DFT results

Within LDA, Li₂InGaSe₄ in I-4 (at 8 GPa) is found to have a calculated band-gap energy of 2.2 eV.
CdZnTe₂ in Pmc2₁ was studied in PBEsol, where its calculated band-gap energy equals 0.9 eV.
In the lab, RuGe (P213) shows a band gap of 0.15 eV (B20 cubic, ceramic, electrical resistivity). FeSi-type RuGe was studied in PBEsol (remark: doubtful: the gap is so narrow that the bands may be crossed or inverted), where its calculated band-gap energy equals 0.1 eV.
In the lab, CoAsS (cobaltite, Pca21) shows a band gap of 0.5 eV. Within DD-r²SCANH, cobalt sulfarsenide in P2₁3 is found to have a calculated band-gap energy of 1.5 eV.